AlCuHg<sub>2</sub>S<sub>2</sub>Se<sub>2</sub> (Fmm2) by PBEsol+D3(BJ) => average volume per atom 22.8 Å^3/atom
HfZrCu (I4mm) by WC => average volume per atom 18.4 Å^3/atom
Ba<sub>3</sub>La<sub>4</sub>Se<sub>9</sub> (R3) by LC-ωPBE => calculated band gap 7.68 eV
Zr2AlN (C2/m) by DFT-PBEsol => density of states within about 0.4 eV of the Fermi energy 0.376 states/eV per atom, frequency of the highest optical mode at Γ in the computed cell 530.7 cm-1
C<sub>2</sub>CdGe<sub>3</sub> (P3m1), at 5 GPa by DFT-r2SCAN => cell length a 3.415 Å, unit cell dimension c 9.458 Å, mass density 6.161 g cm⁻³, mean nearest-neighbour (NN) spacing 1.964 Å, mean bond length between the Cd site and its 3 nearest neighbours 2.243 Å
Ge2Si7C (R3m) by PET-OMat-S (machine-learned potential) => lowest ω<sub>opt</sub>(Γ) (< 0 if imaginary) 63.34 cm-1
CoNb<sub>10</sub>Rh (C2/m), biaxially strained by +3% in the (100) plane by DFT-PBEsol => average volume per atom 17.0 Å^3/atom
C<sub>2</sub>Hf<sub>3</sub>N<sub>2</sub>Ti (Pmm2) by DFT-PBEsol => B<sub>0</sub> 262 GPa
N<sub>3</sub>Ti<sub>2</sub>Y (I4/mmm), at 1.5 GPa by DFT-r2SCAN => cell length a 3.184 Å, unit cell dimension c 13.27 Å, mass density 5.598 g cm⁻³, mean nearest-neighbour (NN) spacing 2.083 Å, min. Y–1NN distance 2.251 Å, maximum first-shell bond length around yttrium 2.342 Å
ScTiPd4Al2 (P4/mmm) by DFT-PBEsol => formation energy per atom -0.88 eV/atom
Ta<sub>2</sub>Ti<sub>3</sub>Zr (P4/mmm) by SevenNet-0 (machine-learned potential) (remark: doubtful: it relaxed to a cell whose proportions differ from the given one's by over 8%) => c<sub>44</sub> 4.47 GPa, Poisson's ratio (Voigt–Reuss–Hill average) 0.475, polycrystalline P-wave velocity 3.848 km/s, transverse acoustic velocity v<sub>T</sub> in polycrystalline form 0.835 km/s, θ<sub>D</sub>^el 107.4 K
AgGa<sub>3</sub>Sc<sub>2</sub> (Pmm2), at 16 GPa by DFT-HSE06 => average volume per atom 15.9 Å^3/atom
HfTa3CN3 (Pm-3m) by PET-OMAD-S (machine-learned potential) => Hill shear modulus 151.7 GPa, Hill-averaged Young's modulus 390.3 GPa, c<sub>11</sub> 667.1 GPa, c<sub>12</sub> 123.7 GPa, c<sub>44</sub> 100.5 GPa, Poisson's ratio (Voigt–Reuss–Hill average) 0.287
In4As2PSb (I-4), -1% biaxial strain in the (001) plane by r2SCAN+D4 => strain energy 1.436 meV per atom, mean biaxial stress (tension positive) -0.801 GPa
CaIO<sub>6</sub>RbSr (R3), at 5 GPa by HLE16 => mean electronic dielectric constant ε<sub>∞</sub> 2.833, n<sub>avg</sub> (long-wavelength limit, mean over directions) 1.683, Δn (n<sub>e</sub> − n<sub>o</sub>) 0.021
wurtzite CdTe (P63mc), +3% biaxial strain in the (11-20) plane by DFT (LDA) => lowest ω<sub>opt</sub>(Γ) (< 0 if imaginary) 30.68 cm-1
AlN<sub>2</sub>Sc (P-4m2), biaxially strained by -1% in the (001) plane by DFT-PBEsol => lowest ω<sub>opt</sub>(Γ) (< 0 if imaginary) 262.3 cm-1, mean phonon thermal conductivity κ<sub>ph</sub> at a temperature of 300 K 85.61 W/(m·K), κ<sub>L</sub> perpendicular to c at room temperature 99.89 W/(m·K), c-axis lattice thermal conductivity at room temperature 57.06 W/(m·K), isotropic average of the lattice thermal conductivity tensor at room temperature in the absence of isotopic disorder 85.67 W/(m·K)
I<sub>2</sub>KTl (R3m), [11-20] axis strained uniaxially by +3% by AM05 => calculated lowest direct band-gap energy E<sub>dir</sub> 2.863 eV
As<sub>2</sub>In<sub>4</sub>NP (P3m1) by WC => calculated band gap 0.00 eV
FeNi<sub>2</sub>Se<sub>4</sub> (C2/m) by DFT-r2SCAN (remark: doubtful) => formation energy per atom -0.34 eV/atom
HfO<sub>4</sub>V<sub>2</sub> (I4<sub>1</sub>/amd) by HISS => average volume per atom 10.4 Å^3/atom
MnTe<sub>4</sub>Zn<sub>3</sub> (P-42m), (110) biaxial strain, ε<sub>∥</sub> = +1.6%, ε<sub>⊥</sub> = 0 by revM11 => maximum site-projected spin moment 4.552 μB
CuFe<sub>2</sub>Pd<sub>4</sub>Pt (Cmmm), at 4 GPa by DFT-PBEsol => average volume per atom 13.4 Å^3/atom
EuAg2Zn2 (I4/mmm) by DFT-PBEsol => average volume per atom 19.8 Å^3/atom
Y<sub>3</sub>Zr (Pmm2) by optB88-vdW => density of states within about 0.2 eV of the Fermi energy 1.727 states/eV per atom, Fermi velocity averaged over the Fermi surface 2.124 10⁵ m/s
beta-As<sub>2</sub>Te<sub>3</sub> (R-3m), [0001] axis strained uniaxially by -3% by mBJ => calculated band gap 0.19 eV; vs measured: unstrained As2Te3 (monoclinic, C2/m): band gap 1.0 eV (0 K)
Ag<sub>2</sub>GaInSe<sub>4</sub> (I-42m) by r2SCANh => average volume per atom 26.3 Å^3/atom
Au<sub>2</sub>Ga<sub>2</sub>MgSr (P-3m1) by MS0 => formation energy per atom -0.72 eV/atom
S<sub>3</sub>Zr (P2<sub>1</sub>/m), [010] axis strained uniaxially by +3% by DFT (LDA) => strain energy 7.338 meV per atom, σ<sub>uniaxial</sub> (tensile > 0) 4.121 GPa
MgMoPd<sub>6</sub> (P4/mmm) by DFT-PBEsol (remark: without LO-TO splitting) => top zone-centre optical mode 262 cm-1
Cu<sub>2</sub>Se<sub>4</sub>SnZn (I-42m), biaxially strained by +1% in the (110) plane by DFT-r2SCAN (remark: without LO-TO splitting) => top zone-centre optical mode 225 cm-1; vs measured: unstrained Cu2Se4SnZn (I-4): highest zone-centre phonon 236 cm⁻¹ (powder, Raman)
AgAl<sub>2</sub>Cu (I-4m2) by BEEF-vdW (remark: doubtful) => ρλ along the c-axis 9.077 10⁻¹⁶ Ω m²